Simulation summary

Task: estimate the HSE06@PBE result for akimotoite (magnesium metasilicate) (R-3).
Answer: computed band gap 7.7 eV
Experimentally, MgSiO3 (enstatite, Pbca) has a band gap of 8.8 eV (300 K, normal-incidence specular reflectance).

Q: What does HSE06 give for LiCuI2 (P4/mmm)?
A: The computed band gap is 1.1 eV.

Q: What does PW91 give for trilithium nitride (P6/mmm) ((10-10) in-plane biaxial strain of +3%, no out-of-plane cell relaxation)?
A: The computed band gap is 1.0 eV.
When unstrained Li3N (P6/mmm) is measured, the band gap is 2.2 eV (300 K).

Q: What does HSE06@PBE give for In2GaAlP4 (Fmm2)?
A: The computed band gap is 2.0 eV.
In the lab, Al0.25Ga0.25In0.5P (alloy, F-43m) shows a band gap of 2.25 eV (disordered alloy, at direct-indirect crossover composition).

Q: What does PBEsol give for InGaPSb (Pm) (-1.5% uniaxial deformation along [100])?
A: The computed band gap is 0.0 eV.

Task: estimate the LDA result for CdTeMoO6 (P-421m).
Answer: computed band gap 2.9 eV
Experiment gives it a band gap of 3.59 eV (tetragonal).

Q: What does HSE06@PBE give for ilmenite sodium metabismuthate (R-3) (shear strain of +5.4% between the [11-20] and [1-100] directions)?
A: The computed band gap is 2.5 eV.
Experiment gives unstrained NaBiO3 (R-3) a band gap of 2.53 eV.

Task: estimate the HSE06 result for a two-dimensional (2D) nanosheet of MnBi2Te4.
Answer: computed band gap 1.5 eV

Task: estimate the HSE06@PBE result for Li2Be2CS (P4mm).
Answer: computed band gap 2.3 eV

Q: What does PBEsol give for CoAgCu6 (P4/mmm) (-3% biaxial strain in the (001) plane)?
A: The computed band gap is 0.0 eV.

Q: What does PBE give for orthorhombic ZnGeN2 (Pna21)?
A: The computed band gap is 1.9 eV.
When ZnGeN2 (Pna21) is measured, the band gap is 3.3 eV (orthorhombic).

Task: estimate the LDA result for AlBNAs (R3m).
Answer: computed band gap 0.2 eV

Task: estimate the PBE result for NaDyS2 (R-3m).
Answer: computed band gap 0.0 eV

Task: estimate the LDA result for lead metastannate (Amm2) (+1.5% equibiaxial strain in (010)).
Answer: computed band gap 1.0 eV
As measured, unstrained PbSnO3 (Fd-3m) has a band gap of 2.8 eV (powder, UV-vis diffuse reflectance).

Task: estimate the PBE result for ordered LaAl1.5In0.5 (Pmm2) (-2% equibiaxial strain in (001)).
Answer: computed band gap 0.0 eV

Task: estimate the PBE0@PBE result for ordered Hf0.5Zr0.5Cl4 (P2) (+1.5% equibiaxial strain in (001)).
Answer: computed band gap 6.0 eV

Task: estimate the TPSS result for vanadium(IV) oxide (Fm-3m).
Answer: computed band gap 0.0 eV
Measurements on VO2 (monoclinic M1, P21/c) find a band gap of 0.6 eV.

Task: estimate the PBEsol result for BaMoO3 (Cmcm).
Answer: computed band gap 0.0 eV

Q: What does rev-vdW-DF2 give for Ge3BiGaTe6 (R3m) (+2.4% equibiaxial strain in (0001))?
A: The computed band gap is 0.0 eV.

Q: What does LDA give for Mg2GeSiN4 (Pc) (+1% uniaxial deformation along [100])?
A: The computed band gap is 3.5 eV.

Q: What does LAK give for Al6P5N (P31m) (-1.2% biaxial strain in the (0001) plane)?
A: The computed band gap is 2.2 eV.

Task: estimate the PBEsol result for LaSrBi (Imm2).
Answer: computed band gap 0.0 eV

Task: estimate the PBEsol result for HfNiGeSi (Pm) ((001) in-plane biaxial strain of +2.4%, no out-of-plane cell relaxation).
Answer: computed band gap 0.0 eV

Task: estimate the PBE result for trigonal tellurium.
Answer: computed band gap 0.2 eV
In experiments on it, the band gap is 0.34 eV (at 10 K, by optical absorption, on a single crystal).